Simulation summary

* SrSn4 (Cmcm): DFT (PBE) volume 29.6 Å3/atom; vs measured: volume 28.32 Å³/atom (293 K, diffraction)
* Cl4CrRb2 (No. 64): r2SCAN+U volume 29.6 Å3/atom; vs measured: Cl4CrRb2 (I4/mmm): volume 29.78 Å³/atom (diffraction)
* As2O3 (No. 9), spin-paired calculation: r2SCAN+rVV10 volume 16.1 Å3/atom; vs measured: As2O3 (P21/c): volume 15.30 Å³/atom (diffraction)
* Fe9Rh3Ir4 (Pm-3m): r2SCAN meta-GGA volume 13.3 Å3/atom
* As2CuEu2Ni (No. 7): r2SCAN meta-GGA volume 20.4 Å3/atom
* BLuN2 (No. 122): r2SCAN meta-GGA volume 9.3 Å3/atom
* Co3NbO6 (No. 146): r2SCAN+U volume 10.3 Å3/atom
* Na2O7Ti3 (No. 11): r2SCAN+rVV10 volume 11.9 Å3/atom; vs measured: volume 12.16 Å³/atom (diffraction)
* Rh3Sn5Y2 (No. 36): r2SCAN meta-GGA volume 21.0 Å3/atom; vs measured: volume 20.57 Å³/atom (diffraction)
* L21 AlCo2Zr: r2SCAN meta-GGA volume 14.1 Å3/atom
* CNCl (Pmmn): r2SCAN meta-GGA volume 21.0 Å3/atom; vs measured: volume 21.63 Å³/atom (diffraction)
* BCo4Pr (No. 191): r2SCAN meta-GGA volume 13.0 Å3/atom; vs measured: volume 13.02 Å³/atom (diffraction)